{"formula": "grossite (CaAl₄O₇)", "experimental value": "a = 12.886, b = 8.883, c = 5.442 Å (295 K, powder X-ray diffraction, on the paper's own axes)", "xc": "r2SCAN", "lattice parameter b [Å]": 8.874, "cell parameter along the c axis [Å]": 5.452, "angle β between lattice vectors a and c [degrees]": 106.35}
{"formula": "CsOH", "sg": "Cmc21", "xc": "r2SCAN", "lattice parameter b [Å]": 11.415}
{"formula": "RbBa₂P₅O₁₅", "sg": "Pc, monoclinic", "xc": "r2SCAN", "lattice parameter b [Å]": 7.329, "cell parameter along the c axis [Å]": 13.938, "angle β between lattice vectors a and c [degrees]": 128.49}
{"formula": "Cs2Cd3Te4", "sg": "Ibam", "experimental value": "a = 6.667, b = 13.01, c = 15.39 Å (diffraction, on the paper's own axes)", "xc": "HSE06", "lattice parameter b [Å]": 13.188, "cell parameter along the c axis [Å]": 15.800}
{"formula": "KYbSiS₄", "sg": "P2₁, monoclinic", "experimental value": "a = 6.316, b = 6.557, c = 8.571 Å (single crystal, 298 K, single-crystal X-ray diffraction, on the paper's own axes)", "xc": "PBEsol", "lattice parameter b [Å]": 6.415, "cell parameter along the c axis [Å]": 8.577, "angle β between lattice vectors a and c [degrees]": 107.83}
{"formula": "anosovite-type Ta₃N₅", "experimental value": "a = 3.893, b = 10.264, c = 10.264 Å (diffraction, on the paper's own axes)", "xc": "PBE", "lattice parameter b [Å]": 10.305, "cell parameter along the c axis [Å]": 10.339}
{"formula": "K2AgIn3Se6", "sg": "C2/c", "xc": "r2SCAN", "lattice parameter b [Å]": 11.765, "cell parameter along the c axis [Å]": 21.442, "angle β between lattice vectors a and c [degrees]": 98.15}
{"formula": "Bi₂ZnB₂O₇", "sg": "Pba2, orthorhombic", "experimental value": "a = 10.823, b = 11.016, c = 4.884 Å (293 K, diffraction, on the paper's own axes)", "xc": "PBE", "lattice parameter b [Å]": 11.134, "cell parameter along the c axis [Å]": 4.954}
{"formula": "sodium boride NaB₁₅", "sg": "Imma, orthorhombic", "experimental value": "a = 5.847, b = 10.298, c = 8.415 Å (diffraction, on the paper's own axes)", "xc": "PBE", "lattice parameter b [Å]": 10.297, "cell parameter along the c axis [Å]": 8.415}
{"formula": "Cd₄P₂I₃", "sg": "Pbca, orthorhombic", "experimental value": "a = 12.654, b = 12.89, c = 12.725 Å (diffraction, on the paper's own axes)", "xc": "PBEsol", "lattice parameter b [Å]": 12.926, "cell parameter along the c axis [Å]": 12.593}
{"formula": "rhodium silicide RhSi", "sg": "P2₁/c, monoclinic", "experimental value": "a = 4.588, b = 4.568, c = 5.535 Å (on the paper's own axes)", "xc": "HSE06", "lattice parameter b [Å]": 4.543, "cell parameter along the c axis [Å]": 5.531, "angle β between lattice vectors a and c [degrees]": 115.64}
{"formula": "SrCrO4", "sg": "P21/c", "experimental value": "b = 7.375 Å (single crystal, single-crystal X-ray diffraction, on the paper's own axes)", "xc": "PBEsol", "lattice parameter b [Å]": 7.370, "cell parameter along the c axis [Å]": 8.535, "angle β between lattice vectors a and c [degrees]": 126.29}
{"formula": "CsDyZnTe3", "sg": "Cmcm", "experimental value": "a = 4.384, b = 16.709, c = 11.619 Å (153 K, diffraction, on the paper's own axes)", "xc": "r2SCAN", "lattice parameter b [Å]": 17.084, "cell parameter along the c axis [Å]": 11.697}
{"formula": "HoAu₃ intermetallic", "sg": "Pmmn, orthorhombic", "experimental value": "a = 4.966, b = 6.06, c = 5.086 Å (diffraction, on the paper's own axes)", "xc": "PBEsol", "lattice parameter b [Å]": 6.009, "cell parameter along the c axis [Å]": 5.074}
{"formula": "thallium niobium sulfide Tl₄Nb₂S₁₁", "sg": "P1̄, triclinic", "xc": "PBE", "lattice parameter b [Å]": 9.201, "cell parameter along the c axis [Å]": 13.489, "angle between the b and c axes [degrees]": 72.20, "angle β between lattice vectors a and c [degrees]": 89.18, "unit-cell parameter γ [degrees]": 84.95}